Calculations on trigonal Ag1 Br1 Pb1 Se1 (space group P3m1) with HSE06 yield a calculated least direct gap of 1.80 eV.
Calculations on orthorhombic Cl1 Ga1 Hf1 S4 (space group Pmmn) with HSE06 yield a calculated least direct gap of 1.73 eV.
Calculations on monoclinic Cs1 H4 In1 O4 (space group C2) with HSE06 yield a calculated least direct gap of 5.35 eV.
With HSE06, we obtain for rhombohedral Sb1 Se2 Tl1 (space group R3m) a calculated least direct gap of 0.50 eV. In the lab, Sb1 Se2 Tl1 (monoclinic, P21) shows a band gap of 0.82 eV (single crystal).
With r2SCAN+D4, we obtain for cubic Al1 Br3 Cl4 Te1 (space group P2₁3) a calculated least direct gap of 3.14 eV.
With HSE06, we obtain for Ca3SnO (space group R-3m) a calculated least direct gap of 1.02 eV, a density of 3.68 g/cm³ and an energy above competing phases of 13 meV/atom.
Calculations on chalcopyrite zinc silicon arsenide with HSE06 yield a calculated least direct gap of 1.75 eV. Experimentally, it has a smallest direct gap of 2.12 eV (chalcopyrite, 300 K, A transition, pseudodirect material).
With r2SCAN, we obtain for tetragonal F3 Na11 Te4 (space group I4̄m2) a calculated least direct gap of 2.76 eV.
With HSE06, we obtain for tetragonal Cu₂WS₄ (copper tungsten sulfide) (space group P4̄2m) a calculated least direct gap of 2.66 eV.
Calculations on cubic Rb₂AgBiCl₆ (rubidium silver bismuth chloride) (space group Fm3̄m) with HSE06 yield a calculated least direct gap of 3.83 eV.
With HSE06, we obtain for Pb2TeI2 (space group R-3m) a calculated least direct gap of 1.99 eV.
Calculations on monoclinic Ge2 O6 Ti1 (space group C2) with HSE06 yield a calculated least direct gap of 6.20 eV.
Calculations on rhombohedral Al1 C2 Cs1 O6 (space group R3̄) with HSE06 yield a calculated least direct gap of 6.58 eV and a density of 3.52 g/cm³.
Calculations on rhombohedral B3 Na1 Si1 (space group R3̄m) with r2SCAN yield a calculated least direct gap of 2.99 eV.
With HSE06, we obtain for tetragonal H5 Li5 O2 (space group I4/mmm) a calculated least direct gap of 4.51 eV.
Calculations on rhombohedral Li2 Mg2 Te3 (space group R3̄m) with r2SCAN+rVV10 yield a calculated least direct gap of 2.52 eV.
With HSE06, we obtain for AgVO3 (space group R3c) a calculated least direct gap of 2.84 eV.
Calculations on K2AuSb (space group Cmcm) with r2SCAN+rVV10 yield a calculated least direct gap of 1.28 eV.
With HSE06, we obtain for tetragonal Bi1 K1 Mg1 (space group P4/nmm) a calculated least direct gap of 1.05 eV. In the lab, it shows a band gap of 0.02 eV (single crystal, 5.2 K, scanning tunnelling spectroscopy).
With r2SCAN+rVV10, we obtain for orthorhombic I1 N1 O6 Rb2 (space group Pmn2₁) a calculated least direct gap of 3.33 eV.
Calculations on monoclinic La4 N2 Se3 (space group C2/c) with HSE06 yield a calculated least direct gap of 2.42 eV.
With HSE06, we obtain for monoclinic ordered Na₀.₅Li₁.₅S (space group P2₁/m) a calculated least direct gap of 4.74 eV.
With HSE06, we obtain for tetragonal Li₂BeH₄ (lithium tetrahydroberyllate) (space group I4̄) a calculated least direct gap of 6.22 eV.
With HSE06, we obtain for Ho2TiO5 (space group Pnma) (remark: 4f levels left out) a calculated least direct gap of 5.29 eV.